Computed values

When Sc2Ba2P2O (I4/mmm) is calculated with DFT (PBEsol), the phonon-limited resistivity at 300 K is 64.3 μΩ cm.
When zinc germanate (Zn2GeO4) (Cmc21) is calculated with DFT (r2SCAN), the highest zone-centre vibration of the computed cell is 697.3 cm⁻¹.
When intermetallic LaCuZn2 (R3m) (on the lattice of LaPtZn2) is calculated with rSCAN, the density of states within about 0.2 eV of the Fermi level is 0.723 states/eV per atom and the mean Fermi velocity is 3.707 10⁵ m/s.
When Ti2N2S (P-3m1) (on the lattice of Hf2N2S) is calculated with TPSS, the density of states within about 0.2 eV of the Fermi level is 0.082 states/eV per atom.
When intermetallic Nb4Co3Ir (I4/mmm) (-4.5% uniaxial strain along [110]) is calculated with PET-MAD-S 1.6 (machine-learned potential) (remark: without LO-TO splitting), the top optical phonon is 288 cm-1.
When rhombohedral lanthanum aluminate (-1.2% uniaxial strain along [1-100]) is calculated with hybrid DFT (HSE06), the calculated smallest direct gap is 5.199 eV. In the lab, unstrained LaAlO3 (R-3c) shows a band gap of 5.6 eV (single crystal, optical measurement).
We ran DFT (r2SCAN) on the copper mercury aluminum sulfide CuHg2AlS4 (I-42m) and found that its lattice constant a is 5.537 Å, its lattice constant c is 11.43 Å, its density is 5.878 g/cm³, its mean distance to the nearest neighbour is 2.354 Å and its mean distance from S to its 4 nearest neighbours is 2.430 Å.
We ran DFT (PBEsol) on the europium zinc silicide EuZnSi (P63/mmc) and found that its net moment is 2.33 μB/atom.
We ran DFT (r2SCAN) on the lithium lutetium arsenide Li3LuAs2 (P-3m1) and found that its hole mass (harmonic mean over directions) is 0.274 m_e.
We ran MS-B86bl on intermetallic Au2AgZn (P4/mmm) (at 8 GPa) and found that its density of states within about 0.2 eV of the Fermi level is 0.260 states/eV per atom and its mean Fermi velocity is 12.08 10⁵ m/s.
We ran SevenNet-0+D3(BJ) (machine-learned potential) on AsOBr (P4/nmm) and found that its lowest optical phonon at the zone centre (negative if imaginary) is -41.11 cm⁻¹.
We ran PET-OMat-S (machine-learned potential) on Ag2SrGeS4 (I222) and found that its bulk modulus is 39 GPa.
When intermetallic Ni2CuGa (I4/mmm) is calculated with DFT (PBEsol) (remark: without LO-TO splitting), the top optical phonon is 277 cm-1.
When ordered CuInS0.5Te0.5Se (C2) is calculated with PET-MAD-S 1.6 (machine-learned potential), the bulk modulus is 57 GPa.
When zinc oxide (ZnO) (F-43m) is calculated with hybrid DFT (HSE06), the calculated smallest direct gap is 2.220 eV. In the lab, ZnO (F-43m) shows a band gap of 3.27 eV (zinc blende).
We ran PET-OMAD-S (machine-learned potential) on intermetallic MoAl (Cmmm) and found that its volume is 14.9 Å³/atom.